DFT results

crystal & space group & theory & result & experiment \\
\hline
C1 Si11 & Pmm2 & r2SCAN & mass density 2.437 g/cm3; mean NN distance 2.203 Å; length of lattice vector a 3.711 Å; b-axis lattice constant 11.24 Å; lattice parameter c 5.245 Å; mean bond length between the C site and its 4 nearest neighbours 2.031 Å & - \\
Cu1 Ru2 W1 & Cmcm & r2SCAN & mass density 13.69 g/cm3; mean NN distance 2.591 Å; length of lattice vector a 5.788 Å; b-axis lattice constant 8.768 Å; lattice parameter c 4.298 Å; mean bond length between the Cu site and its 12 nearest neighbours 2.691 Å & - \\
Na1 Nb1 Se3 & R-3 & r2SCAN & mass density 4.474 g/cm3; mean NN distance 2.562 Å; length of lattice vector a 6.783 Å; lattice parameter c 19.72 Å; mean distance between the Se site and its first-shell neighbors 2.470 Å & - \\
Hg2MgZn3S4Se2 & Pm & HSE06 & mass density 5.372 g/cm3; mean NN distance 2.433 Å; length of lattice vector a 6.976 Å; b-axis lattice constant 4.023 Å; lattice parameter c 10.27 Å; lattice angle β of the conventional cell 103.1 ° & - \\
Cl1 Na2 O1 Rb1 & P4/mbm & HSE06 & mass density 2.603 g/cm3; mean NN distance 2.578 Å; length of lattice vector a 6.438 Å; lattice parameter c 5.631 Å; mean bond length between the Na site and its 2 nearest neighbours 2.285 Å & - \\
fluorite HfO$_2$ & - & r2SCAN & mass density 10.80 g/cm3; mean NN distance 2.190 Å; length of lattice vector a 5.058 Å; d$_{min}$(Hf–any atom) 2.190 Å & density = 10.3 g/cm³ (fluorite, high-temperature phase), a = 5.11 Å (cubic) \\
As3 Bi2 Ga1 In4 & R3m & r2SCAN & mass density 6.264 g/cm3; mean NN distance 2.647 Å; length of lattice vector a 4.441 Å; lattice parameter c 54.56 Å; mean bond length between the Bi site and its 4 nearest neighbours 2.816 Å & - \\
ordered Al$_{1.5}$In$_{0.5}$SSe$_2$ & P1 & r2SCAN & mass density 3.753 g/cm3; mean NN distance 2.307 Å; length of lattice vector a 6.738 Å; b-axis lattice constant 6.769 Å; lattice parameter c 7.476 Å; avg. distance from Al to its 4 NNs 2.375 Å & - \\
In2S3 & R-3c & r2SCAN & mass density 4.851 g/cm3; mean NN distance 2.569 Å; length of lattice vector a 6.601 Å; lattice parameter c 17.73 Å; d$_{min}$(In–any atom) 2.569 Å & a = 6.561, c = 17.57 Å (diffraction); In2S3 (β, I41/amd): density = 4.63 g/cm³ (300 K) \\
Ba2 Bi1 K1 O1 & P4/mmm & HSE06 & mass density 5.704 g/cm3; mean NN distance 2.912 Å; length of lattice vector a 5.424 Å; lattice parameter c 5.332 Å; mean bond length between the Bi site and its 12 nearest neighbours 3.814 Å & - \\
Nd1 Sc1 Si1 & I4/mmm & PBEsol & mass density 5.160 g/cm3; mean NN distance 2.931 Å; length of lattice vector a 4.216 Å; mean bond length between the Nd site and its 5 nearest neighbours 3.120 Å & a = 4.289, c = 15.705 Å (single crystal, single-crystal X-ray diffraction) \\
S3 Sn2 Sr1 & P-3m1 & r2SCAN & mass density 4.497 g/cm3; mean NN distance 2.950 Å; length of lattice vector a 4.187 Å; lattice parameter c 10.24 Å; mean bond length between the Sr site and its 6 nearest neighbours 2.989 Å & - \\
Cd1 Pb1 Sb2 & I-42d & r2SCAN & mass density 6.384 g/cm3; mean NN distance 2.852 Å; length of lattice vector a 6.637 Å; lattice parameter c 13.30 Å; mean bond length between the Pb site and its 4 nearest neighbours 2.925 Å & - \\
Cd1 Cl1 Li1 Se1 & R3m & r2SCAN & mass density 3.730 g/cm3; mean NN distance 2.549 Å; length of lattice vector a 4.245 Å; mean bond length between the Cd site and its 4 nearest neighbours 2.607 Å & - \\
Ag1 Na3 Te1 & P6$_3$/m & r2SCAN & mass density 3.457 g/cm3; mean NN distance 2.895 Å; length of lattice vector a 8.145 Å; lattice parameter c 5.092 Å; mean bond length between the Na site and its 4 nearest neighbours 3.188 Å & - \\
NbSn3S8 & P-3m1 & r2SCAN+D3(BJ) & mass density 4.325 g/cm3; mean NN distance 2.523 Å; length of lattice vector a 7.308 Å; lattice parameter c 5.857 Å; avg. distance from Sn to its 6 NNs 2.577 Å; avg. distance from Nb to its 6 NNs 2.490 Å & - \\